DFT results

MgTiF6 (space group R-3), Ga at the Ti position, 1 out of 4 by r2SCAN -> lattice constant a 5.259 Å, lattice constant c 13.36 Å, mean distance from the doped site to its 6 nearest neighbours 1.880 Å
AlGeO3 (space group P-31m) by HSE06 -> lattice constant a 4.817 Å, lattice constant c 5.793 Å, density 4.212 g/cm³, mean distance to the nearest neighbour 1.801 Å, mean distance from Ge to its 3 nearest neighbours 1.778 Å
tetragonal SrHfO3 (space group I4/mcm), Zr substituting for Sr, 1 in 8 by r2SCAN -> lattice constant a 5.722 Å, lattice constant c 8.262 Å, mean distance from the doped site to its 8 nearest neighbours 2.704 Å, change in volume per atom -1.109 %
orthorhombic WP by r2SCAN -> lattice constant a 5.734 Å, lattice constant b 3.266 Å, lattice constant c 6.210 Å; vs experiment: a = 5.722, b = 3.243, c = 6.211 Å (MnP-type orthorhombic, 300 K, Pnma setting, powder X-ray diffraction, on the paper's own axes)
chalcopyrite MgSiAs2 (space group I-42d), Cl at the As position, 5% Cl-doped by HSE06 -> lattice constant a 5.835 Å, lattice constant c 11.01 Å, mean distance from the doped site to its 4 nearest neighbours 2.697 Å, change in volume per atom -0.018 %
KBa3Nb4O12 (space group P4/mmm), N at the O position (site 3 of 3), 1 out of 24 by r2SCAN -> lattice constant a 5.768 Å, lattice constant c 8.149 Å, mean distance from the doped site to its 2 nearest neighbours 1.970 Å, change in volume per atom 0.133 %
Sc2NiAs (space group Amm2) by r2SCAN -> lattice constant a 3.836 Å, lattice constant b 3.705 Å, lattice constant c 9.938 Å, density 5.256 g/cm³, mean distance to the nearest neighbour 2.596 Å, shortest distance between two atoms 2.485 Å
MgSiO3 ilmenite, Ag at the Si position, 1 out of 8 by r2SCAN -> lattice constant a 4.803 Å, lattice constant c 13.61 Å, mean distance from the doped site to its 6 nearest neighbours 2.042 Å, change in volume per atom 3.434 %